rutile-type FeF<sub>2</sub> was studied in r2SCAN+U, where its cell volume per atom equals 12.2 A^3/atom. When it is measured, the volume is 12.17 Å³/atom (diffraction).
Within r2SCAN+D4, Ag<sub>6</sub>Mo<sub>10</sub>O<sub>33</sub> [P-1] is found to have a calculated minimum direct energy gap of 2.02 eV.
Within G₀W₀@r2SCAN, B2 CsCl (r2SCAN+rVV10 optimized structure) is found to have a calculated E<sub>gap</sub> of 8.46 eV. As measured, CsCl (Pm-3m) has a band gap of 8.2 eV.
Within revPBE, 3R-AgInO<sub>2</sub> is found to have an E<sub>f</sub> of -0.93 eV/atom.
Within DFT (PBE), LiNO3 [#167] is found to have an a of 4.754 Å and a c of 15.431 Å. Experiment gives LiNO3 (R-3c) a = 4.692, c = 15.22 Å.
Ni<sub>3</sub>TeO<sub>6</sub> [R3] was studied in LAK, where its a equals 5.157 Å and its c equals 13.889 Å. In experiments on it, a = 5.103, c = 13.755 Å (diffraction).
Within r2SCAN+U, monoclinic CuMnO<sub>2</sub> is found to have a bulk modulus of 129 GPa. Measurements on it find a bulk modulus of 116 GPa (monoclinic distorted delafossite, powder, synchrotron XRD in diamond anvil cell).
Heusler LiPd<sub>2</sub>Ge was studied in SCAN, where its a equals 5.989 Å. Experimentally, it has a = 6.008 Å (Heusler L21, 300 K, powder XRD).
Within SCAN, rock-salt BaSe [Fm-3m] is found to have a ν<sub>TO</sub>(Γ) of 107 cm⁻¹. Measurements on it find a zone-centre TO phonon of 100 cm⁻¹.
ScOs2 [P63/mmc] was studied in r2SCAN meta-GGA, where its E<sub>f</sub> equals -0.44 eV/atom.
δ-Y<sub>2</sub>S<sub>3</sub> [P2<sub>1</sub>/m] (based on the r2SCAN crystal structure) was studied in HLE17, where its calculated E<sub>gap</sub> equals 2.11 eV. As measured, it has a band gap of 2.58 eV (monoclinic).
Ni3S2 [R32] was studied in vdW-DF-cx, where its cell volume per atom equals 13.0 A^3/atom. Experimentally, Ni3S2 (R32) has a volume of 13.50 Å³/atom (diffraction).
Within r2SCAN0, monoclinic WO<sub>2</sub> is found to have a cell volume per atom of 10.9 A^3/atom. When it is measured, the volume is 11.09 Å³/atom (diffraction).
γ-CuI [F-43m] (on the r2SCAN+rVV10 structure) was studied in CAM-B3LYP, where its calculated minimum direct energy gap equals 5.46 eV. Experiment gives it a band gap of 3.0 eV.
orthorhombic CsPbBr3 [Pnma] was studied in SCAN, where its cell volume per atom equals 40.0 A^3/atom. When it is measured, the volume is 39.83 Å³/atom (diffraction).
tetragonal TlSe [I4/mcm] was studied in DFT-LDA, where its E<sub>f</sub> equals -0.23 eV/atom. Experiment gives TlSe (I4/mcm) a formation enthalpy of -61 kJ/mol (α, 298.15 K, electrochemical cell).